First-principles data

Crystal & Space group & Case & Theory & Remark & Result & experimental value \\
\hline
RbOH & Cmcm & - & r2SCAN & - & conduction-band effective mass 0.45 mₑ & - \\
tetragonal Cs2PbZnBr6 (cesium lead zinc bromide) & P4/mmm, #123 & - & PBEsol & - & average volume per atom 35 Å3/atom & - \\
NbGe2Sb & P3m1 & - & LDA & doubtful: it includes the strain energy of another functional's geometry & formation enthalpy 0.3 eV atom⁻¹ & - \\
cubic Sr2VReS6 (strontium vanadium rhenium sulfide) & Fm-3m, #225 & - & PBEsol & - & formation enthalpy -1.0 eV atom⁻¹ & - \\
trigonal HfTaNbC3 (hafnium tantalum niobium carbide) & P-3m1, #164 & P-3m1-type order, 0% pairs of dissimilar atoms & PET-OMat-S (machine-learned potential) & - & average volume per atom 12 Å3/atom & - \\
wurtzite gallium monoarsenide & P63mc, #186 & +3% (0001) biaxial strain, out-of-plane dimension fixed & MS2 & - & calculated Eg^dir 0.468 eV & unstrained GaAs (sphalerite, F-43m): band gap 1.42 eV (298 K) \\
orthorhombic La3Sn2N3O4 & Immm, #71 & - & PBE & - & lattice constant a 4.082 angstrom; lattice parameter b 4.143 angstrom; lattice constant c 21.17 angstrom; density ρ 7.052 g/cc; average nearest-neighbor distance 2.218 angstrom & - \\
ZrTiV2Co4Si4 & Pm & +1% biaxial strain in the (001) plane & r2SCAN & - & average volume per atom 13 Å3/atom & - \\
trigonal SrAlGeH & P3m1, #156 & - & PET-MAD-S 1.6 (machine-learned potential) & - & lowest optical phonon frequency at Γ (imaginary shown as negative) 123.3 cm^-1 & - \\
HfPtS4 & P2/m & -3.6% biaxial strain in the (100) plane & SCAN & - & calculated energy band gap 0.7 eV & - \\
trigonal intermetallic MnFe2Ni9 & P-3m1, #164 & ε_biax = +4.5% in the (0001) plane & PBE & - & lattice constant a 5.248 angstrom; lattice constant c 6.001 angstrom; density ρ 8.060 g/cc; average nearest-neighbor distance 2.497 angstrom; minimum first-shell coordination distance d_min of Fe 2.496 angstrom; longest center-to-vertex distance in the Fe coordination polyhedron 2.624 angstrom & - \\
monoclinic Cr3Ru3P2 (chromium ruthenium phosphide) & Pm, #6 & - & PBEsol & - & formation enthalpy -0.1 eV atom⁻¹ & - \\
rhombohedral ScInN2 (scandium indium nitride) & R-3m, #166 & uniaxial strain ε = -1.5% along [0001] & PBE & - & average volume per atom 12 Å3/atom & - \\
orthorhombic W3MoS8 (tungsten molybdenum sulfide) & Imm2, #44 & uniaxial strain ε = -2% along [100] & PBE+D3(BJ) & - & lattice constant a 3.090 angstrom; lattice parameter b 24.29 angstrom; lattice constant c 5.483 angstrom; density ρ 7.296 g/cc; average nearest-neighbor distance 2.395 angstrom; minimum first-shell coordination distance d_min of S 2.391 angstrom & - \\
rhombohedral NbMoS4 (niobium molybdenum sulfide) & R3m, #160 & uniaxial strain ε = -0.8% along [1-100] & PBE+D3(BJ) & - & mean lateral strain ε_lat 0.188 % & - \\
rhombohedral In3AlO6 (indium aluminum oxide) & R3, #146 & - & MACE-MPA-0 (machine-learned potential) & - & Hill shear modulus 75.53 GPa; Young's modulus (Voigt–Reuss–Hill average) 196.6 GPa; elastic stiffness c11 295.7 GPa; elastic stiffness c12 138.7 GPa; elastic stiffness c13 100.5 GPa; elastic stiffness c33 234.3 GPa & - \\
cubic intermetallic Li2AuSn & F-43m, #216 & under 6 GPa pressure & PBEsol & - & calculated energy band gap 0.0 eV & - \\
NbN & Fm-3m & - & PBEsol & - & density of states within about 0.2 eV of the Fermi energy 0.441 states/eV per atom; Fermi-surface average of vF 8.731 10⁵ m/s; Hill shear modulus 146.0 GPa; Young's modulus (Voigt–Reuss–Hill average) 382.7 GPa; elastic stiffness c11 739.5 GPa; elastic stiffness c12 135.3 GPa & shear modulus 165 GPa (Voigt average of elastic constants measured by neutron scattering), Young's modulus 360 GPa (cubic, 298 K), C11 608 GPa (295 K, neutron scattering), C12 134 GPa (295 K, neutron scattering) \\
orthorhombic PbSrZr2O6 (lead strontium zirconium oxide) & Pmm2, #25 & - & PBE & - & density ρ 6.424 g/cc; average nearest-neighbor distance 2.158 angstrom; lattice constant a 4.153 angstrom; lattice parameter b 8.342 angstrom; lattice constant c 4.277 angstrom; mean bond length between the Zr site and its 6 nearest neighbours 2.115 angstrom & - \\
orthorhombic TaAlB4 (tantalum aluminum boride) & Pmmm, #47 & - & MACE-MPA-0 (machine-learned potential) & - & average volume per atom 9 Å3/atom & - \\
orthorhombic Bi4O4TeSe & Cmmm, #65 & - & MACE-MPA-0 (machine-learned potential) & without LO-TO splitting & maximum zone-center phonon frequency (no LO-TO splitting) 455 cm^-1 & - \\
1T-molybdenum(IV) telluride & - & - & rev-vdW-DF2 & - & density ρ 7.642 g/cc; average nearest-neighbor distance 2.745 angstrom; lattice constant a 3.508 angstrom; lattice constant c 7.161 angstrom; shortest interatomic distance involving Mo 2.745 angstrom & MoTe2 (P63/mmc): density 7.7 g/cm³ \\
orthorhombic intermetallic Mn3Co2NiPb6 & Cmmm, #65 & - & r2SCAN & - & spin polarization near EF -20.09 %; highest spin moment of any atom 3.961 Bohr magnetons & - \\
FeNiB2 & Amm2 & - & PBEsol & - & average volume per atom 8 Å3/atom & - \\